PBE+D3(BJ) predicts that NbMo₂S₃Se₃ (P3m1) has a density of states within about 0.2 eV of the Fermi level of 0.284 states/eV per atom.

PBEsol predicts that Cd2SSe (P3m1) (+2.25% biaxial strain in the (0001) plane) has an energy relative to the unstrained cell of 6.952 meV/atom and a mean in-plane stress, positive in tension of 1.871 GPa.

r2SCAN gives ZnAl₂P₂I₂ (C2) a calculated smallest direct gap of 1.847 eV.

LDA gives NbMnB₄ (Pmmm) (remark: doubtful: it includes the strain energy of another functional's geometry) a formation energy of -0.5 eV/atom.

PBE predicts that GaBNSb (P3m1) has a density of states within about 0.2 eV of the Fermi level of 0.128 states/eV per atom.

PBE predicts that Sr₅Si₃ (I4/mcm) has a volume of 32 Å³/atom. Measurements on it find a volume of 32.17 Å³/atom (298 K, diffraction).

PBEsol gives CaMgS₂ (R3̄m) a calculated smallest direct gap of 3.599 eV.

PBEsol predicts that Ti2CdSi (P4/mmm) has a volume of 16 Å³/atom.